AgAl$_5$ [No. 123]
functional: HSE06
remark: doubtful: it includes the strain energy of another functional's geometry
E$_f$: 0.00 eV/atom

Au2AgSn4 [R-3m]
functional: r2SCAN+SOC
mean density of states in a window of roughly ±0.2 eV centred on E$_F$: 0.372 states/eV per atom

zinc rhodium cobalt carbide ZnRhCo2C [P4/mmm]
functional: SevenNet-0 (machine-learned potential)
G$_{VRH}$: 67.80 GPa
E$_{VRH}$: 183.1 GPa
single-crystal elastic constant C11: 325.9 GPa
single-crystal elastic constant C12: 140.1 GPa
single-crystal elastic constant C13: 130.2 GPa
single-crystal elastic constant C33: 380.9 GPa

CsCoS2 [R3m], on the lattice of CsIrS2
functional: HSE06
computed smallest valence-to-conduction band gap at the same k-point: 1.970 eV
directionally averaged hole effective mass (harmonic mean): 1.364 m0

KNi$_2$Sb$_2$P$_2$ [No. 71]
functional: LAK
mean density of states in a window of roughly ±0.2 eV centred on E$_F$: 0.400 states/eV per atom

Ag$_2$VPO$_6$ [No. 12], ε$_{biax}$ = -1% in the (100) plane
functional: r2SCAN
average volume per atom: 12.0 Å3/atom
expt.: unstrained Ag2VPO6 (C2/m): volume 12.33 Å³/atom (diffraction)

MoSeTe [No. 6], ε$_{biax}$ = -1.5% in the (001) plane
functional: rev-vdW-DF2
mean density of states in a window of roughly ±0.4 eV centred on E$_F$: 0.321 states/eV per atom
E$_{strained}$ − E$_{unstrained}$: 5.038 meV/atom
average in-plane normal stress (+ tensile, − compressive): -2.381 GPa

SnNi$_3$Au$_3$In$_3$ [No. 156]
functional: revTPSS
mean density of states in a window of roughly ±0.2 eV centred on E$_F$: 0.479 states/eV per atom

LaGa$_6$Al [No. 123], uniaxially strained by +2% along [110]
functional: r2SCAN
mean lateral strain ε$_{lat}$: -0.980 %

Nb$_5$Te$_4$ [No. 87], uniaxially strained by +2% along [001]
functional: PET-OMat-S (machine-learned potential)
E$_{strained}$ − E$_{unstrained}$: 1.149 meV/atom
uniaxial stress (tension positive): 0.812 GPa

MgRh6Ni [C2/m]
functional: LDA (VWN)
remark: doubtful: the average over energy may be far from the value at the Fermi level itself, and can even change the other way
mean density of states in a window of roughly ±0.2 eV centred on E$_F$: 1.267 states/eV per atom

MoPtGa [No. 65]
functional: HISS+SOC
remark: doubtful: it relaxed to a cell whose proportions differ from the given one's by over 8%
average volume per atom: 14.9 Å3/atom

Co$_2$IrAl$_4$ [No. 166]
functional: r2SCAN
single-crystal elastic constant C33: 310.1 GPa
single-crystal elastic constant C44: 83.28 GPa
Poisson's ratio ν$_H$ in the Hill approximation: 0.256
polycrystalline longitudinal sound velocity: 6.363 km/s
polycrystalline shear wave velocity: 3.646 km/s
Debye temperature from elastic wave velocities: 508.1 K

K$_4$LiCuAsP [No. 8]
functional: PBEsol
conduction-band effective mass: 0.26 m0

KBaTa$_2$O$_6$ [No. 225]
functional: r2SCAN
computed bandgap: 0.00 eV

W2RhNi8 [C2/m]
functional: MACE-MPA-0 (machine-learned potential)
E$_f$: -0.09 eV/atom

La$_3$In$_2$Ga [No. 164], ε$_{biax}$ = +1.6% in the (11$\bar{2}$0) plane
functional: r2SCAN
mean density of states in a window of roughly ±0.2 eV centred on E$_F$: 0.481 states/eV per atom
E$_{strained}$ − E$_{unstrained}$: 5.031 meV/atom
average in-plane normal stress (+ tensile, − compressive): 1.617 GPa

HfZrVSe$_6$ [No. 146]
functional: rVV10
mean density of states in a window of roughly ±0.2 eV centred on E$_F$: 0.560 states/eV per atom
spin polarisation near the Fermi level: 79.19 %
largest atomic spin magnetic moment: 1.319 Bohr magnetons

ordered In$_{0.25}$Ga$_{0.75}$P [No. 156], ε$_{biax}$ = -2% in the (10$\bar{1}$0) plane
functional: r2SCAN+rVV10
computed bandgap: 1.03 eV

Ca$_2$RuCoSn$_4$ [No. 38]
functional: HSE06
average volume per atom: 21.5 Å3/atom

LaRe$_2$B$_2$ [No. 139]
functional: WC+SOC
mean density of states in a window of roughly ±0.2 eV centred on E$_F$: 0.492 states/eV per atom

C15 ScCo$_2$
functional: r2SCAN
remark: doubtful
average volume per atom: 13.6 Å3/atom
expt.: volume 13.63 Å³/atom (diffraction)

InAlSe$_3$ [No. 36]
functional: HLE17
conduction-band effective mass: 0.26 m0

In$_4$Sb$_3$Se [No. 25], with the lattice vectors of Sc$_4$Sb$_3$Se
functional: r2SCAN
mean nearest-neighbour distance: 2.899 Å
average distance from the In site to its 6 nearest neighbors: 2.919 Å